Task: estimate the DFT (PBEsol) result for Ti5Al2C3 (R-3m) (+2% uniaxial strain along [11-20]).
Answer: volume 13.1 Å3/atom

Task: estimate the DFT (PBEsol) result for orthorhombic PtAu (Cmmm, No. 65).
Answer: volume 16.1 Å3/atom

Q: What does optB88-vdW give for L10 CoPt (uniaxial strain ∥ [001]: +0.5%)?
A: The volume is 13.5 Å3/atom.
As measured, unstrained CoPt (P4/mmm) has a volume of 13.34 Å³/atom (diffraction).

Task: estimate the hybrid DFT (HSE06) result for rhombohedral LiNi2IO6 (R3, No. 146).
Answer: volume 10.5 Å3/atom

Task: estimate the r2SCAN+D4 result for monoclinic C2H12N12O4 (C2/c, No. 15).
Answer: volume 9.0 Å3/atom
Experiment gives it a volume of 9.21 Å³/atom (173 K, diffraction).

Task: estimate the WC result for rhombohedral Cd2GaBiO6 (R3, No. 146).
Answer: volume 12.3 Å3/atom

Q: What does PET-OMat-S (machine-learned potential) give for tetragonal SrNiRuGe2 (I-4m2, No. 119) ((100)-plane biaxial strain: +0.8%)?
A: The volume is 19.0 Å3/atom.

Task: estimate the hybrid DFT (HSE06) result for orthorhombic InTaO4 (indium tantalate) (Cmcm, No. 63) ((001)-plane biaxial strain: -2.4%).
Answer: volume 14.5 Å3/atom
Experimentally, unstrained InTaO4 (P2/c) has a volume of 11.98 Å³/atom (diffraction).

Task: estimate the HSE12 result for Ir2AuCu21 (P2/m).
Answer: volume 12.5 Å3/atom

Q: What does DFT (r2SCAN) give for KCaNb2O6 (Cmmm)?
A: The volume is 12.7 Å3/atom.

Q: What does PET-MAD-S 1.6 (machine-learned potential) give for vacancy-ordered double perovskite K2SnI6 (Fm-3m, No. 225)?
A: The volume is 42.6 Å3/atom.

Task: estimate the DFT (PBEsol) result for hexagonal ZnS (zinc sulfide) (P63mc, No. 186).
Answer: volume 19.2 Å3/atom
In the lab, ZnS (16-layer polytype, P63mc) shows a volume of 19.78 Å³/atom (diffraction).